Task: estimate the r²SCAN result for trigonal CdZn5S3Te3 in P3m1 (remark: without LO-TO splitting).
Answer: ω_max(Γ) 326 cm⁻¹

Q: What does GGA-PBEsol give for tetragonal MgCd3O4 in P-4m2 (remark: without LO-TO splitting)?
A: The ω_max(Γ) is 522 cm⁻¹.

Task: estimate the GGA-PBEsol result for cubic RhAsSe in P213 (+0.75% (111) biaxial strain) (remark: without LO-TO splitting).
Answer: ω_max(Γ) 274 cm⁻¹

Q: What does EAM (force field) give for orthorhombic TaMo3 in Immm ([010]–[001] shear strain: +1.5%) (remark: without LO-TO splitting)?
A: The ω_max(Γ) is 260 cm⁻¹.

Q: What does HSE give for hexagonal TaNi5 in P-62m (with the lattice vectors of VNi5) (remark: without LO-TO splitting)?
A: The ω_max(Γ) is 334 cm⁻¹.

Task: estimate the LDA result for tetragonal InAl4N3As2 in I-4m2 (remark: without LO-TO splitting).
Answer: ω_max(Γ) 619 cm⁻¹

Q: What does rev-vdW-DF2 give for hexagonal La2PdCuGe2 in P-6m2 (P = 6 GPa) (remark: without LO-TO splitting)?
A: The ω_max(Γ) is 239 cm⁻¹.

Task: estimate the r²SCAN result for rhombohedral Ti6WO12 in R-3 (remark: without LO-TO splitting).
Answer: ω_max(Γ) 607 cm⁻¹

Q: What does r²SCAN give for monoclinic Ca2Os2Ge2C in C2/m (with the lattice vectors of Ca2Fe2Ge2C) (remark: without LO-TO splitting)?
A: The ω_max(Γ) is 1002 cm⁻¹.

Task: estimate the GGA-PBEsol result for KClF2 in R-3m (remark: without LO-TO splitting).
Answer: ω_max(Γ) 461 cm⁻¹

Task: estimate the r2SCAN+D3(BJ) result for SnS2 in R-3m (+3% uniaxial strain along [1-100]) (remark: without LO-TO splitting).
Answer: ω_max(Γ) 354 cm⁻¹
When unstrained SnS2 (P-3m1) is measured, the highest zone-centre phonon is 339 cm⁻¹ (single crystal, room-temperature far-infrared reflectivity).

Q: What does SevenNet-0 (machine-learned potential) give for Ni3In2Bi in P-6m2 (remark: without LO-TO splitting)?
A: The ω_max(Γ) is 208 cm⁻¹.

Q: What does GGA-PBEsol give for cubic PoO2 in Fm-3m (+2% (001) biaxial strain) (remark: without LO-TO splitting)?
A: The ω_max(Γ) is 456 cm⁻¹.

Task: estimate the PET-OMat-S (machine-learned potential) result for tetragonal NbGe2 in I4/mmm (with the lattice vectors of VGe2) (remark: without LO-TO splitting).
Answer: ω_max(Γ) 240 cm⁻¹

Task: estimate the HSE result for rhombohedral HgPbF6 in R-3 (remark: without LO-TO splitting).
Answer: ω_max(Γ) 553 cm⁻¹

Q: What does GGA-PBEsol give for Ba2ScTaO6 in C2/m (remark: without LO-TO splitting)?
A: The ω_max(Γ) is 813 cm⁻¹.